| Crystal | Space group | Case | Method | Remark | Result | measured |
|---|---|---|---|---|---|---|
| FeC2N2S2 | P-1 | +0.8% equibiaxial strain in (001) | optB88-vdW | - | calculated band gap 0.27 eV | unstrained FeC2N2S2 (C2/m): band gap 3.2 eV (powder, diffuse reflectance) |
| CsCl-type IrAl | - | - | r²SCAN | - | cell volume per atom 13.4 Å³ per atom | - |
| PbHgSe2 | P-6m2 | under 0.5 GPa | PBE+D3(BJ) | - | relative volume change -1.818 % | - |
| Sn2Si3CGe4 | R3m | - | PET-OMAD-S (machine-learned potential) | - | bulk modulus K 75 GPa | - |
| TaVO5 | Pmn21 | - | PBE | - | crystal density 5.549 g cm⁻³; average nearest-neighbour interatomic distance 1.796 angstrom; unit-cell parameter a 3.765 angstrom; cell parameter along the b axis 3.964 angstrom; c lattice constant 12.51 angstrom; mean bond length between the V site and its 6 nearest neighbours 1.957 angstrom | - |
| 4H-SiC | P63mc | +2% biaxial strain in the (0001) plane | PBE | - | relative change in the (0001) interplanar spacing -0.359 % | - |
| SnSi5 | I-4m2 | - | LDA | - | calculated band gap 0.19 eV | - |
| CdSn2ZnO4 | P4mm | - | LDA | - | calculated band gap 0.60 eV | - |
| NbO2 | - | sheet, +1.6% uniaxial strain along a shortest lattice vector | PW91 | doubtful: the cells may differ in a second way, such as a distortion that only some of them made, so their differences needn't come from the stated change | DOS within ~0.2 eV of E_F 0.663 states/eV per atom | - |
| WRe3O12 | Pmm2 | - | rVV10 | doubtful | DOS within ~0.4 eV of E_F 0.363 states/eV per atom | - |
| TaRuN2 | P-6 | - | PBEsol | - | E_f -0.32 eV/atom | - |
| FeOCl (iron(III) oxychloride) | P2/c | - | HSE03 | - | net magnetization 0.00 Bohr magnetons per atom | - |